Calculated properties

Within r²SCAN+rVV10, C8H6Br2CdN4 [Cmcm] is found to have a V/N of 12.9 Å^3/atom. Experiment gives it a volume of 13.17 Å³/atom (223 K, diffraction). A chemically disordered alloy of B0.625Al0.375N [P6_3/mmc] was studied in r²SCAN+rVV10 (remark: The cell didn't keep the structure that is given, since its atoms lie 0.38 Å (rms) from their sites, so its values are those of a distorted form), where its V/N equals 9.3 Å^3/atom.